First-principles data

* cubic yttrium hexaboride (YB₆) (Pm3̄m): vdW-DF2 formation energy from the elements -0.41 eV/atom
* tetragonal Ba₃InS₄Cl (I4/mcm): r2SCANh formation energy from the elements -2.15 eV/atom
* orthorhombic copper germanate: BLYP (remark: it relaxed far from the starting structure) formation energy from the elements -1.23 eV/atom
* KV2O4(IO3)3 (Ima2): GGA-PBEsol formation energy from the elements -1.26 eV/atom
* D024 TiPd₃: MACE-MPA-0 (a learned potential that was trained on PBE), at its own relaxed structure and not DFT's formation energy from the elements -0.64 eV/atom; vs experiment: formation enthalpy -260 kJ/mol (powder, direct synthesis calorimetry)
* Cu2ZnSnS4 (I-4): vdW-DF-cx formation energy from the elements -0.48 eV/atom; vs experiment: formation enthalpy -467.6 kJ/mol
* zircon-type holmium phosphate: r2SCANh formation energy from the elements -3.36 eV/atom; vs experiment: formation enthalpy -1972 kJ/mol (powder, 298.15 K, oxide-melt solution calorimetry)
* rhombohedral beryllium silicate (Be₂SiO₄) (R3̄): BLYP formation energy from the elements -2.92 eV/atom; vs experiment: formation enthalpy -2144.3 kJ/mol (298 K)
* 2H-tin disulfide: BEEF-vdW, with its ensemble's spread formation energy from the elements -0.39 eV/atom; vs experiment: formation enthalpy -148 kJ/mol, or -0.511 eV/atom (CdI2 type)
* hexagonal Re₂C (P6₃/mmc): revTPSS formation energy from the elements -0.10 eV/atom
* B2 HfRu (Pm3̄m): GGA-PBE formation energy from the elements -0.78 eV/atom; vs experiment: formation enthalpy -183.6 kJ/mol, or -0.9514 eV/atom (calorimetry)
* B2 PdAl (Pm3̄m): GGA-PBE formation energy from the elements -0.87 eV/atom; vs experiment: PdAl (phase not stated): formation enthalpy -180 kJ/mol, or -0.95 eV/atom
* orthorhombic bismuth selenoiodide (BiSeI) (Pnma): BLYP (remark: it relaxed far from the starting structure) formation energy from the elements -0.41 eV/atom; vs experiment: formation enthalpy -103 kJ/mol (at 298 K, by electromotive force measurements)
* ZnB12O14(OH)10 (P21/c): RPBE formation energy from the elements -1.81 eV/atom
* orthorhombic BaLa₂In₂Se₇ (Pbam): revPBE formation energy from the elements -1.40 eV/atom
* LiBO2 (P21/c): optB88-vdW formation energy from the elements -2.59 eV/atom; vs experiment: formation enthalpy -1032.2 kJ/mol (298.15 K)
* orthorhombic LaRh (Cmcm): revPBE+D3 formation energy from the elements -0.65 eV/atom; vs experiment: formation enthalpy -113 kJ/mol (298 K, high temperature calorimetry)
* pyrite-type nickel diselenide (Pa3̄): LAK formation energy from the elements -0.35 eV/atom; vs experiment: formation enthalpy -115.5 kJ/mol (298.15 K, direct reaction calorimetry)
* IrAs3 (Im-3): optB88-vdW formation energy from the elements -0.39 eV/atom
* alpha′-gallium(III) sulfide (Cc): GGA-PBEsol formation energy from the elements -0.68 eV/atom; vs experiment: formation enthalpy -516 kJ/mol (298 K, thermochemical tables)
* monoclinic Ni₃Sn₄ (C2/m): vdW-DF-cx formation energy from the elements -0.26 eV/atom; vs experiment: formation enthalpy -168 kJ/mol
* tetragonal iron trigallide (FeGa₃) (P4₂/mnm): GGA-PBE formation energy from the elements -0.23 eV/atom; vs experiment: formation enthalpy -99.2 kJ/mol, or -0.257 eV/atom (powder, 298 K, direct synthesis calorimetry)
* fluorite-type cobalt disilicide (Fm3̄m): OFR2 formation energy from the elements -0.47 eV/atom; vs experiment: formation enthalpy -103 kJ/mol
* tetragonal dinickel boride (Ni₂B) (I4/mcm): r²SCAN formation energy from the elements -0.28 eV/atom; vs experiment: formation enthalpy -63.8 kJ/mol (tetragonal, 298 K)